formula, space group, method, remark, result, measured
B20 MnSi, -, r2SCAN+D3, -, lattice constant a 4.534 Å, a = 4.557 Å (cubic)
spinel HgCr2S4, -, vdW-DF-cx, -, lattice constant a 10.211 Å, a = 10.201 Å (spinel)
ZnWO4, P2/c, PBE+D3, -, lattice constant a 4.696 Å; b 5.766 Å; length of lattice vector c 4.939 Å; lattice angle β 90.63 degrees, "a = 4.684, b = 5.71, c = 4.922 Å (monoclinic wolframite, powder, diffraction, on the paper's own axes)"
BaZnOS, Cmcm, rVV10, -, lattice constant a 3.971 Å; b 13.050 Å; length of lattice vector c 6.169 Å, "a = 3.962, b = 12.854, c = 6.117 Å (240 K, diffraction, on the paper's own axes)"
α-Cd3P2, -, DFT-PBEsol, -, lattice constant a 8.699 Å; length of lattice vector c 12.216 Å, "a = 8.75, c = 12.28 Å (Zn3P2 type)"
Li2In2SiSe6, Cc, r2SCAN+D4, -, lattice constant a 12.698 Å; b 7.387 Å; length of lattice vector c 12.638 Å; lattice angle β 109.90 degrees, "a = 12.621, b = 7.379, c = 12.58 Å (single crystal, 296 K, single-crystal diffraction, on the paper's own axes)"
β-FeB, -, DFT-HSE06, -, lattice constant a 5.646 Å; b 2.963 Å; length of lattice vector c 4.229 Å, "a = 5.505 Å (powder XRD, on the paper's own axes)"
spinel CdCr2Se4, -, LAK, -, lattice constant a 10.977 Å, a = 10.745 Å (spinel)
ruthenium vanadium germanide Ru2VGe, Fm-3m, rVV10, -, lattice constant a 6.069 Å, -
barium neodymium zinc oxide BaNd2ZnO5, I4/mcm, r2SCANh, -, lattice constant a 6.760 Å; length of lattice vector c 11.536 Å, "a = 6.775, c = 11.548 Å (diffraction)"
strontium chromium oxide SrCrO4, P21/c, vdW-DF3-opt2, -, lattice constant a 6.715 Å; b 7.375 Å; length of lattice vector c 8.575 Å; lattice angle β 126.71 degrees, "a = 7.065, b = 7.376, c = 6.741 Å (monazite-type, P21/n setting, powder XRD, on the paper's own axes)"
CaCu5-type LaNi5, -, DFT (LDA), -, lattice constant a 4.866 Å; length of lattice vector c 3.865 Å, a = 5.018 Å (X-ray diffraction)
spinel Co3S4, -, optB86b-vdW, -, lattice constant a 9.246 Å, "a = 9.401 Å (linnaeite, spinel type, 298 K, X-ray diffraction)"
NaCl-type YbS, -, rev-vdW-DF2, -, lattice constant a 5.528 Å, "a = 5.699 Å (polycrystal, 300 K, X-ray diffraction)"
C14 TiMn2, -, r2SCAN+D3, -, lattice constant a 4.941 Å; length of lattice vector c 7.847 Å, "a = 4.831, c = 7.939 Å (MgZn2 type, X-ray diffraction)"
B20 RuGe, P213, revPBE+D3, -, lattice constant a 4.810 Å, "a = 4.846 Å (FeSi type, x-ray diffraction)"
lithium gadolinium fluoride LiGdF4, I41/a, r2SCANh, -, lattice constant a 5.200 Å; length of lattice vector c 10.951 Å, -
B2 ScCu, Pm-3m, AM05, -, lattice constant a 3.215 Å, a = 3.257 Å (experimental lattice constant quoted from earlier work)
strontium tin selenide SrSn2Se4, Fdd2, DFT (LDA), it relaxed far from the starting structure, lattice constant a 20.519 Å; b 20.703 Å; length of lattice vector c 14.583 Å, "a = 21.892, b = 21.893, c = 13.547 Å (293 K, diffraction, on the paper's own axes)"
erbium vanadium oxide ErVO4, I41/amd, DFT-HSE06, -, lattice constant a 7.066 Å; length of lattice vector c 6.219 Å, "a = 7.096, c = 6.273 Å (powder)"
LiAlO2, P41212, r2SCAN+D3, -, lattice constant a 5.134 Å; length of lattice vector c 6.219 Å, "a = 5.168, c = 6.256 Å (single crystal, 298 K, single-crystal neutron diffraction)"
CaC2-type CeC2, -, r2SCAN+D3, -, lattice constant a 3.789 Å; length of lattice vector c 6.367 Å, "a = 3.88, c = 6.46 Å (CaC2 type)"
sodium vanadium oxide NaV2O4, C2/c, vdW-DF-cx, -, lattice constant a 12.005 Å; b 5.574 Å; length of lattice vector c 4.859 Å; lattice angle β 105.66 degrees, -
praseodymium arsenide PrAs, Fm-3m, BLYP, -, lattice constant a 6.195 Å, "a = 6.01 Å (NaCl type, 298 K)"